First-principles data

Compound; Space group; System; experiment; Method; Theoretical E_g [eV]
InGaAl2N4; #121; -1.2% biaxial strain in the (001) plane; -; HSE06; 3.17
LiGaS2; I-42d; -; LiGaS2 (Pna21): optical gap 4.02 eV (at 80 K, from a Tauc plot of absorption, on a single crystal); HSE06; 4.26